With r²SCAN, we obtain for a film, in (001) orientation, of Al1 Ga1 Sc1 (ca. 8 Å thick, in the ordered crystal's own setting, outermost Ga sites occupied by Cd) a density of states within about 0.2 eV of the Fermi energy of 0.757 states/eV per atom.
With HSE12s, we obtain for a film, in (001) orientation, of Ta2 W3 (≈8-Å-thick layer, film plane {100} in the underlying cubic frame) a theoretical E_g of 0.00 eV.
Calculations on a Ga dopant on a Hg site (GaHg) (site 2 of 3) in Ag4 Hg3 Se9 Sn2 (P1, no. 1) (1 out of 6) with WC yield a theoretical occupied-unoccupied gap of 0.000 eV.
Calculations on the (11-20) face of Hg2 Te5 Zn3 (R3m, no. 160) (d_slab = 4.4 Å) with r²SCAN yield a surface energy γ of 0.17 J/m^2.
Calculations on a Pb dopant on an Ag site (PbAg) (3-fold site) in Ag4 O4 S1 Te1 (P2_13, no. 198) (1 out of 16) with SevenNet-l3i5+D3(BJ) (machine-learned potential) yield an energy of substitution of -0.98 eV.
In experiments on Mn3Pt (Pm-3m), the ordered moment is 3 μB (for Mn, give or take 0.3, at 77 K, by neutron diffraction, on a powder). With HSE, we obtain for Mn3Pt (Pm-3m) a density of states within about 0.4 eV of the Fermi energy of 0.418 states/eV per atom, a near-E_F spin polarization of -39.03 % and a max. atomic spin moment m_s of 4.364 Bohr magnetons.
Calculations on the (11-20) face of Ge2 Se1 Te1 (R3m, no. 160) (d_slab = 4.1 Å) with LDA (remark: doubtful: it includes the strain energy of another functional's geometry) yield a surface energy γ of 0.37 J/m^2.
With PET-OMat-S (machine-learned potential), we obtain for Al2 Ni3 Pt3 (Fmmm, no. 69) a Voigt–Reuss–Hill shear modulus of 83.96 GPa, an E_VRH of 220.6 GPa, a Hill-averaged Poisson ratio of 0.314, a polycrystalline longitudinal sound velocity of 4.921 km s⁻¹, a transverse sound velocity v_t of the polycrystalline aggregate of 2.565 km s⁻¹ and a θ_D from the mean sound velocity of 361.0 K.
Calculations on a Sb dopant on a W site (Sb_W) (site 2 of 2) in Mo1 Se8 V1 W2 (Pmm2, no. 25) (1 out of 4) with r²SCAN (remark: doubtful: it includes the strain energy of another functional's geometry) yield an energy of substitution of 4.38 eV.
With CHGNet 0.3.0 (machine-learned potential), we obtain for Co3 Fe1 Si2 (C2/m, no. 12) an enthalpy of mixing ΔH_mix from the P-3m1 end members Fe2Si and Co2Si of -36.13 meV atom⁻¹.
Calculations on a neutral Zr vacancy (VZr) (site 4 of 4) in C1 N4 Nb1 Zr4 (R3m, no. 160) (supercell of 30 atoms) with HSE yield a density of states within about 0.4 eV of the Fermi energy of 0.216 states/eV per atom.
Calculations on Se substituting for Sb (next to 1 Al and 3 In) in In5AlAs4Sb2 (P1) (1 in 4) with PET-OMat-S (machine-learned potential) yield an energy of substitution of -0.85 eV.
With LDA, we obtain for Sc5MnCu4 (P4/mmm) (remark: doubtful: the run may have ended in a false, metastable or unconverged electronic or spin state) a total magnetic moment per atom of 0.00 μB/atom.
With HSE, we obtain for the (001) face of Na4 O5 U1 (I4/m, no. 87) (d_slab = 9.2 Å) a mean nearest-neighbour (NN) spacing of 2.152 Å, a film thickness measured between the outermost atomic centers of 7.054 Å and a closest atom–atom distance of 1.972 Å.
Calculations on the (10-10) face of Fe1 Pt2 (P-62m, no. 189) (d_slab = 12.7 Å) with r²SCAN yield a mean nearest-neighbour (NN) spacing of 2.600 Å, a film thickness measured between the outermost atomic centers of 11.00 Å and a closest atom–atom distance of 2.528 Å.
Calculations on the (110) face of Pd4 Ru1 Ti3 (P4/mmm, no. 123) (d_slab = 11.2 Å) with optB88-vdW (remark: doubtful: it includes the strain energy of another functional's geometry) yield a surface energy γ of 1.87 J/m^2.